PBEsol gives tetragonal TiTaHfAl5 [P4/mmm, #123] (remark: without LO-TO splitting) a highest zone-center phonon of 315 cm⁻¹.
rVV10 gives tetragonal Au2BrI [P-42_1m, #113] (uniaxial strain ε = +1% along [110]) (remark: without LO-TO splitting) a highest zone-center phonon of 213 cm⁻¹.
MACE-MPA-0 (machine-learned potential) gives tetragonal ZrVW [P4/nmm, #129] (remark: without LO-TO splitting) a highest zone-center phonon of 251 cm⁻¹.
MACE-MPA-0 (machine-learned potential) predicts that tetragonal NaCuHgSnS4 [I-4, #82] (constrained to the AgCuHgSnS4 lattice) (remark: without LO-TO splitting) has a highest zone-center phonon of 319 cm⁻¹.
PET-OMAD-S (machine-learned potential) predicts that LiIn2SbTe2 [I-4m2] (remark: without LO-TO splitting) has a highest zone-center phonon of 334 cm⁻¹.
HSE06+D3(BJ) predicts that HfSe3 [P21/m] (+2.25% shear strain between [100] and [010]) (remark: without LO-TO splitting) has a highest zone-center phonon of 301 cm⁻¹. When unstrained HfSe3 (type B, P21/m) is measured, the highest zone-centre phonon is 296 cm⁻¹ (Ag diatomic stretching mode, Raman scattering).
PBEsol gives hexagonal MoAlB4 [P6/mmm, #191] (remark: without LO-TO splitting) a highest zone-center phonon of 902 cm⁻¹.
PBEsol gives trigonal CsSrTlI6 [P312, #149] (remark: without LO-TO splitting) a highest zone-center phonon of 132 cm⁻¹.
optB88-vdW gives SrI2 [R-3m] (remark: without LO-TO splitting) a highest zone-center phonon of 142 cm⁻¹.
r2SCAN gives trigonal NiPt3Cu8 [P-3m1, #164] (remark: without LO-TO splitting) a highest zone-center phonon of 251 cm⁻¹.
HSE06 predicts that monoclinic Sc4Se5S [Pm, #6] (remark: without LO-TO splitting) has a highest zone-center phonon of 341 cm⁻¹.
SevenNet-0 (machine-learned potential) predicts that rhombohedral RbRhS2 [R-3m, #166] (remark: without LO-TO splitting) has a highest zone-center phonon of 286 cm⁻¹.
PET-OMat-S (machine-learned potential) predicts that monoclinic calcium diphosphate [C2/m, #12] (remark: without LO-TO splitting) has a highest zone-center phonon of 1051 cm⁻¹.
PBEsol predicts that hexagonal Ba2MgCl6 [P-62m, #189] (remark: without LO-TO splitting) has a highest zone-center phonon of 252 cm⁻¹.
PBEsol gives CdRh2In [Fm-3m] (remark: without LO-TO splitting) a highest zone-center phonon of 194 cm⁻¹.
MACE-MPA-0 (machine-learned potential) gives zinc-blende cupric oxide (uniaxial strain ε = -2.4% along [110]) (remark: without LO-TO splitting) a highest zone-center phonon of 315 cm⁻¹. In the lab, unstrained CuO (monoclinic (tenorite), C2/c) shows a highest zone-centre phonon of 625 cm⁻¹ (powder, 300 K, Raman spectroscopy).